DFT results

With r2SCAN, we obtain for Co substituting for Mn in Cs2MnF5 (P4/mmm) (1 in 4) (remark: not the ground state; doubtful: the run may have ended in a false, metastable or unconverged electronic or spin state) a ⟨d<sub>NN</sub>⟩ (dopant site, 4-fold coordination) of 1.948 angstrom. Calculations on WNi3Ru (Cm) with PET-OMat-S (machine-learned potential) yield a volume per atom of 12 Å³ per atom. With PET-OMat-S (machine-learned potential), we obtain for Mg<sub>2</sub>PbGe<sub>3</sub>Sn<sub>2</sub>Se<sub>8</sub> (C2/m, no. 12) a G<sub>Hill</sub> of 28.41 GPa, a VRH-averaged elastic modulus E of 72.28 GPa, a frequency of the highest optical mode at Γ in the computed cell of 204.1 cm-1, a VRH Poisson's ratio of 0.272, a longitudinal wave speed c<sub>L</sub> in a polycrystal of 4.005 km/s and an aggregate shear-wave velocity V<sub>S</sub> of 2.241 km/s. Calculations on a neutral Ag vacancy in Pt<sub>5</sub>Ag (P4/mmm, no. 123) (platinum-rich, 24 atoms/cell) with MS0 (remark: doubtful: it includes the strain energy of another functional's geometry) yield an E<sub>form</sub> of 1.8 eV. With OFR2, we obtain for NbRu<sub>5</sub>Si<sub>4</sub> (P4/mmm, no. 123) (remark: doubtful: it includes the strain energy of another functional's geometry) an enthalpy of formation of -0.5 eV per atom. Calculations on BaCaAuO2Cl (P2/m) with HSE06 yield a compression modulus of 47 GPa. Calculations on a free-standing 2D crystal of InGa<sub>5</sub>Te<sub>4</sub>S<sub>2</sub> (Cm, no. 8) (3 ML) with HSE06+D3(BJ) (remark: doubtful) yield an ionisation energy of 5.6 eV. Calculations on Ba<sub>3</sub>PbMg<sub>2</sub>F<sub>12</sub> (Amm2, no. 38) with HSE06 yield a volume per atom of 15 Å³ per atom. Calculations on cobalt(II) antimonate (P-31m, no. 162) with LDA (remark: not the ground state) yield a largest single-site spin moment (m<sub>max</sub>) of 2.543 μB. In experiments on CoSb2O6 (P42/mnm), the ordered moment is 3.3 μB (powder, for Co, neutron diffraction). With SCAN+rVV10, we obtain for Pt on the Li site in FrLiPo (P4/nmm, no. 129) (1 in every 8 substituted) a net spin magnetic moment per cell of 1 μB and a largest single-site spin moment (m<sub>max</sub>) of 0.433 μB. Calculations on Hg substituting for Zn (next to 8 Zn) in YScZn6 (P4/mmm) (1 in 24) with r2SCAN+SOC yield a density of states N(E) averaged over approximately E<sub>F</sub> ± 0.4 eV of 0.284 states/eV per atom. With BEEF-vdW, we obtain for a neutral Pd-on-As antisite (site 2 of 3) in Ca<sub>2</sub>MnPd<sub>3</sub>As<sub>4</sub> (P-4m2, no. 115) (30-atom supercell, elemental reference states) (remark: doubtful: it includes the strain energy of another functional's geometry) an E<sub>form</sub> of 0.2 eV. With r2SCAN, we obtain for a neutral As vacancy in LaRhAsO (P4/nmm, no. 129) (32-atom simulation cell) an average outward movement of the atoms coordinating the defect site of 0.044 angstrom and a largest host-atom relaxation distance of 0.048 angstrom. Calculations on the (11-20) surface of Ta2W2Mo (R-3m) (9.0 Å film) with LDA yield an E<sub>vac</sub> − E<sub>F</sub> of 4.6 eV. With optB86b-vdW, we obtain for Sb on the Cu site in chalcopyrite copper aluminium disulphide (1 in every 10 substituted) (remark: doubtful: it includes the strain energy of another functional's geometry) an energy of substitution of 3.0 eV. Calculations on Ti<sub>2</sub>Pt<sub>3</sub> (Fmmm, no. 69) with LDA yield a density of states N(E) averaged over approximately E<sub>F</sub> ± 0.4 eV of 0.756 states/eV per atom.